Calculated properties

TlIn3S4 (#121) was studied in GGA-PBEsol, where its heat of formation equals -0.30 eV atom⁻¹. Within r²SCAN, YInO3 (Pm) is found to have a calculated E_gap of 2.57 eV. When YInO3 (P63cm) is measured, the band gap is 3.8 eV (powder, diffuse reflectance edge). A (100) slab of CaCO (roughly 9 angstroms thick) was studied in GGA-PBE, where its work function Φ equals 2.64 eV. Within r²SCAN, the half-Heusler YPtSb (1 1 0) surface (9.2 Å thick film) is found to have a work function Φ of 3.55 eV. The (100) surface of B3NP2 (Imm2) (9.0 Å film) was studied in SCAN, where its calculated E_gap equals 1.36 eV. beta-CoAl was studied in r²SCAN (remark: doubtful), where its density of states within about 0.4 eV of the Fermi energy equals 0.365 states/eV per atom. Within GGA-PBEsol, the fcc Cu (1 1 0) surface (3.8 Å thick film) is found to have a surface energy of 1.89 J/m2. In the lab, Cu (Fm-3m) shows a mean surface energy of 1.72 J/m² (solid at melting point). A sheet of Zn3Si2GeS9 was studied in GGA-PBEsol (remark: doubtful: the cell and its end members may not have kept one structure), where its enthalpy of mixing from the two-dimensional end members ZnSiS3 and ZnGeS3 of the same structure type equals -22.63 meV per atom. the Sc2TaNbO8 (0 0 1) surface (#71) (3.4 Å thick film) was studied in revPBE (remark: doubtful: it includes the strain energy of another functional's geometry), where its surface energy equals 0.81 J/m2. I substituting for Se (site 1 of 3) in Hf2ZrSe6 (P-3m1) (1 in 24) was studied in GGA-PBEsol (remark: doubtful: it includes the strain energy of another functional's geometry), where its substitution energy E_sub equals 0.35 eV. ordered Ga0.5Al0.5Sb (#160) was studied in revPBE+D3(BJ) (remark: doubtful: it includes the strain energy of another functional's geometry), where its heat of formation equals -0.05 eV atom⁻¹. Within PBE+D3(BJ), the In2NAs (1 0 0) surface (#31) (5.8 Å thick film) is found to have a conduction band minimum below the vacuum level of 4.48 eV.